Computed values

Sc2ZnSi in P4/mmm
functional: DFT-PBEsol
lattice parameter along the a axis: 3.342 Å
length of lattice vector c: 6.288 Å
ρ: 4.335 g cm⁻³
average nearest-neighbor distance: 2.834 Å
shortest bond length from Si to its first coordination sphere: 2.829 Å
longest Si bond length in the first coordination shell: 3.342 Å

Ca2Mn2Bi6O13 in Pm
functional: PBE+U
lattice parameter along the a axis: 5.926 Å
lattice constant b: 7.274 Å
length of lattice vector c: 9.102 Å
β (conventional cell): 108.3 degrees

PrOCl in P4/nmm, -1.5% (001) biaxial strain
functional: DFT (LDA)
lattice parameter along the a axis: 3.858 Å
length of lattice vector c: 6.793 Å
ρ: 6.318 g cm⁻³
average nearest-neighbor distance: 2.527 Å
shortest bond length from O to its first coordination sphere: 2.281 Å
longest O bond length in the first coordination shell: 2.281 Å
lab value: unstrained PrOCl (P4/nmm): a = 4.053, c = 6.799 Å

BiAlO3 in R3c, at 5 GPa
functional: DFT-PBEsol
lattice parameter along the a axis: 5.316 Å
length of lattice vector c: 13.05 Å
ρ: 8.856 g cm⁻³
average nearest-neighbor distance: 1.967 Å
average distance from the Al site to its 6 nearest neighbors: 1.902 Å
lab value: BiAlO3 (R3c) at ambient pressure: a = 5.375, c = 13.391 Å (powder); BiAlO3 (perovskite, R3c) at ambient pressure: density = 8.201 g/cm³ (from unit-cell volume)